compound & space group & system & functional & remark & magnetic moment [μB per atom] & observed \\
\hline
Ti$_{2}$MnPt$_{2}$CuSn$_{2}$ & No. 115 & - & r2SCAN meta-GGA & doubtful & 0.3 & - \\
Co$_{7}$Ni & No. 187 & - & BEEF-vdW & - & 1.5 & - \\
HfTa2TiO8 & P2/m & - & DFT (PBEsol) & - & 0.1 & - \\
FeCoNi$_{3}$ & No. 160 & under 8 GPa pressure & r2SCAN meta-GGA & - & 1.3 & - \\
CrHfF6 & I4/mmm & - & CAM-B3LYP & - & 0.5 & - \\
RuCo$_{4}$Ni$_{5}$ & No. 156 & - & AM05 & - & 0.9 & - \\
MnBi$_{2}$O$_{6}$ & No. 162 & using the MgBi$_{2}$O$_{6}$ cell parameters & r²SCAN+rVV10 & - & 0.3 & - \\
Cu$_{3}$Co$_{4}$Ni$_{5}$ & No. 25 & - & TPSS & - & 0.8 & - \\
NpSn3 & P4/mmm & +1.5% biaxial strain in the (100) plane, other dimensions held & r2SCAN meta-GGA & - & 0.0 & - \\
FeCoCd & No. 156 & using the FeCoIn cell parameters & SOGGA11 & - & 1.2 & - \\
VCo4Al3 & P4/mmm & - & r2SCAN meta-GGA & - & 0.3 & - \\
Ti$_{2}$CrIr$_{2}$NiGa$_{2}$ & No. 115 & - & DFT (PBEsol) & - & 0.1 & - \\
Pd3Co & P63/mmc & -0.75% biaxial strain in the (0001) plane & r2SCAN meta-GGA & - & 0.8 & unstrained Pd3Co (phase not stated): saturation moment per atom 0.85 μB (extrapolated to 0 K and infinite field, magnetic induction) \\
Sc$_{8}$Ru$_{2}$ZnCd & No. 139 & using the Sc$_{8}$Ru$_{2}$ZnCu cell parameters & DFT (PBEsol) & doubtful & 0.1 & - \\
vanadium monotelluride (VTe) & No. 63 & (001)-plane biaxial strain: +2%, cell clamped out of plane & HSE12s & - & 0.0 & - \\
Fe2AlB2 & Cmmm & spins up-up-down & MS-B86bl & - & 0.1 & Fe2AlB2 (Cmmm): saturation moment per atom 0.48 μB (2 K, saturation magnetisation) \\